Computed values

crystal & space group & system & theory & remark & result & experiment \\
\hline
scandium(I) chloride (ScCl) & R-3m & - & LDA & - & DOS near E$_{F}$ (about ±0.2 eV) 1.759 states/eV per atom; average electron speed at the Fermi level 0.910 10⁵ m/s & - \\
Hf3ZrO8 & Pmm2 & +1.5% biaxial strain in the (010) plane & GGA-PBEsol & doubtful & harmonic mean of the directional hole effective masses 1.216 m_e; energy relative to the unstrained structure 4.314 meV per atom & - \\
lonsdaleite germanium & - & +1.5% equibiaxial strain in (0001) & r²SCAN & - & calculated bandgap energy 0.00 eV & - \\
Ag$_{6}$YZr & R-3m & - & SevenNet-l3i5 (machine-learned potential) & - & C11 131.7 GPa; C12 68.38 GPa; C13 55.46 GPa; C33 85.54 GPa; C44 14.63 GPa & - \\
NaAs & P4/mmm & - & MACE-MPA-0 (machine-learned potential) & - & C44 15.34 GPa; ν$_{VRH}$ 0.279; polycrystalline longitudinal sound velocity 4.270 km s⁻¹; polycrystalline shear wave velocity 2.366 km s⁻¹; Debye temperature from elastic constants 285.8 K & - \\
lanthanum lutetium oxide (LaLuO$_{3}$) & P3m1 & +1.5% equibiaxial strain in (0001) & GGA-PBEsol & - & out-of-plane strain normal to (0001) -1.732 % & - \\
HgPbSeTe & R3m & - & LDA & - & harmonic mean of the directional hole effective masses 0.544 m_e & - \\
α-trisilicon tetranitride & - & +1.5% equibiaxial strain in (0001) & GFN1-xTB (tight binding) & - & average electron effective mass 0.84 m_e & Si3N4 (amorphous): electron mass = 0.5 m_e (film, approximate value) \\
Ni$_{2}$GeSi & Pmc2$_{1}$ & +1.5% equibiaxial strain in (001) & WC & - & average volume per atom 12.8 Å3/atom & - \\
L10 FeNi & - & - & GGA-PBE & - & lowest Γ-point phonon frequency excluding acoustic modes (imaginary reported as negative) 201.0 cm^-1 & - \\
TiHfSr$_{2}$O$_{6}$ & Amm2 & +2% biaxial strain parallel to (001), zero out-of-plane strain & GGA-PBEsol & - & energy relative to the unstrained structure 11.50 meV per atom; mean in-plane stress (negative in compression) 7.132 GPa & - \\
PdNiSi4 & R-3m & - & MACE-MPA-0 (machine-learned potential) & doubtful: it relaxed to a cell whose proportions differ from the given one's by over 8% & C44 40.18 GPa & - \\
AlB2 & P6/mmm & +2.25% biaxial strain in the (10-10) plane, other dimensions held & rSCAN & - & energy relative to the unstrained structure 12.29 meV per atom; mean in-plane stress (negative in compression) 10.01 GPa & - \\
NbW$_{2}$CN$_{2}$ & Cm & Cm-ordered, unlike-pair fraction 44% & GGA-PBE & - & average volume per atom 11.3 Å3/atom & - \\
YNbO4 & Cmmm & - & GW (G0W0@PBEsol) & - & calculated minimum vertical band gap 3.962 eV & YNbO4 (C2/c): optical gap = 4.3 eV (luminescence excitation spectrum) \\
delta-titanium(III) nitride & - & under uniaxial strain of -1% in the [001] direction & GGA-PBE & - & density of states at the Fermi level 0.405 states/eV per atom; average electron speed at the Fermi level 7.340 10⁵ m/s & - \\
Zn$_{2}$CdMgO$_{4}$ & P3m1 & - & PET-OMat-S (machine-learned potential) & - & average volume per atom 13.4 Å3/atom & - \\
indium(II) sulfide (InS) & P6$_{3}$/mmc & - & PBE+D3(BJ) & - & bulk modulus B 30 GPa & - \\
wurtzite-derived magnesium germanium nitride & - & -2.25% equibiaxial strain in (001) & HSE06@PBE & - & calculated minimum vertical band gap 4.098 eV & MgGeN2 (Pna21): band gap = 4.28 eV (film, optical transmittance) \\
AlBAsSb & Pmm2 & - & PET-OMat-S (machine-learned potential) & without LO-TO splitting & maximum zone-center phonon frequency (no LO-TO splitting) 538 cm^-1 & - \\
TiSiC$_{2}$ & P-4m2 & - & GGA-PBE & - & E$_{f}$ -0.07 eV/atom & - \\
AlNbHfC & P6$_{3}$mc & - & r²SCAN & - & DOS near E$_{F}$ (about ±0.4 eV) 0.301 states/eV per atom & - \\
YScPb & I4/mmm & -1.5% biaxial strain in the (001) plane & LDA & - & calculated bandgap energy 0.00 eV & - \\
CuAl2B6 & R-3m & - & GGA-PBE & - & E$_{f}$ 0.05 eV/atom & - \\